Ti3Ag (P4/mmm): calculated and measured properties

### Volume
| source | value | notes |
|---|---|---|
| MACE-MPA-0 (machine-learned potential) | 17.29 Å³/atom | calculated |
| DFT-r2SCAN | 17.08 Å³/atom | calculated |
| rMS-RPBEl | 17.26 Å³/atom | calculated |
| DFT-HSE06 | 17.16 Å³/atom | calculated |
| DFT-PBEsol | 16.53 Å³/atom | calculated |
| expt. | 17.31 Å³/atom | diffraction |

### Lattice constant a
| source | value | notes |
|---|---|---|
| DFT-r2SCAN | 2.911 Å | calculated |
| expt. | 4.187 Å | γ, ordered f.c. tetragonal (distorted Cu3Au type), phase at about 30 at.% Ag, existence disputed, X-ray diffraction |

### Lattice constant c
| source | value | notes |
|---|---|---|
| DFT-r2SCAN | 8.059 Å | calculated |
| expt. | 3.95 Å | γ, ordered f.c. tetragonal (distorted Cu3Au type), phase at about 30 at.% Ag, existence disputed, X-ray diffraction |